DFT results

| crystal | symmetry | system | functional | remark | V/N [Å^3/atom] | experiment |
|---|---|---|---|---|---|---|
| trigonal Pb₃Ir₂ | P-3m1 | - | HSE06 | doubtful: it relaxed to a cell whose proportions differ from the given one's by over 8% | 22 | - |
| Ru2Al3 | I4/mmm | - | r2SCAN | - | 14 | - |
| TiCo2As2 | P-3m1 | - | SevenNet-l3i5 (machine-learned potential) | - | 15 | - |
| tetragonal Rh₂VMn | P4/mmm | 4/4 superlattice | MACE-MPA-0 (machine-learned potential) | - | 14 | - |
| tetragonal AuCoCaSi₂ | I-4m2 | - | HSEsol | doubtful | 17 | - |
| Rh2AlIn | R-3m | 2 + 2 superlattice | MACE-MPA-0 (machine-learned potential) | - | 15 | - |
| B2 FeCo | - | - | MEAM (force field) | - | 12 | volume 11.66 Å³/atom (diffraction) |
| orthorhombic PbInCu₁₀ | Pmmm | - | r2SCAN | - | 13 | - |
| tetragonal BiNiRhSrSb | P4/nmm | 1/1 superlattice | PBEsol | - | 22 | - |
| Ti6NbMoCu4 | Pmmm | 1 + 1 superlattice | PBEsol | - | 15 | - |
| tetragonal TiSeS | P-4m2 | 2/2 superlattice | r2SCAN | - | 21 | - |
| PtSeS | P3m1 | - | r2SCAN+D3(BJ) | - | 20 | - |
| PtAuAg2 | R-3m | 4 + 4 superlattice | PBEsol | - | 16 | - |
| tetragonal Cu₃Pd₂Ni₂Mn | P4mm | 1/1 superlattice | PET-OMat-S (machine-learned potential) | - | 13 | - |
| monoclinic Pb₃SeSI₂ | P2/m | 2/2 superlattice | PET-MAD-S 1.6 (machine-learned potential) | - | 37 | - |
| tetragonal Zn₂SrBaSi₂ | P4mm | - | PBEsol | - | 24 | - |
| orthorhombic CdLaCsS₃ | Cmcm | - | PBEsol | - | 30 | - |
| trigonal Cd₂SeS | P3m1 | 1/1 superlattice | PBEsol+D3(BJ) | - | 25 | - |
| Ba2Mg2BiSbH2 | P21/m | 2 + 2 superlattice | HSE06 | - | 26 | - |
| trigonal NiPt₂PdSiGe | P3m1 | 1/1 superlattice | MACE-MPA-0 (machine-learned potential) | - | 15 | - |
| orthorhombic Sc₄BC | Imma | 1/1 superlattice | r2SCAN | - | 19 | - |
| InBi | P21/m | 2 + 2 superlattice | PET-OMat-S (machine-learned potential) | doubtful: it relaxed to a cell whose proportions differ from the given one's by over 8% | 31 | InBi (P4/nmm): volume 29.88 Å³/atom (diffraction) |
| tetragonal Nb₄ZrHfN₂ | P4mm | 1/1 superlattice | PBEsol | - | 15 | - |
| trigonal Ru₃AsP | P3m1 | 3/3 superlattice | PET-OMAD-S (machine-learned potential) | - | 14 | - |
| GeAsSe | C2/m | - | r2SCAN+D3(BJ) | - | 25 | GeAsSe (Pnna): volume 24.94 Å³/atom (diffraction) |
| Rh10SnPb | Cmmm | 1 + 1 superlattice | PET-OMat-S (machine-learned potential) | - | 15 | - |
| trigonal Zn₂Sn₂TeSSe₂ | P3m1 | 1/1 superlattice | rev-vdW-DF2 | - | 28 | - |
| tetragonal Ga₄PN₂Sb | I-4 | - | PBEsol | - | 17 | - |
| marcasite-type RuN₂ | - | - | MS-B86bl | - | 9 | - |
| orthorhombic PtNi₂Co₂Fe | Amm2 | 1/1 superlattice | PET-OMat-S (machine-learned potential) | - | 12 | - |
| monoclinic TiHfZr₂Si₄ | P2₁ | 2/2 superlattice | PET-MAD-S 1.6 (machine-learned potential) | - | 17 | - |
| Ti4CN | I-4m2 | 1 + 1 superlattice | r2SCAN | - | 13 | - |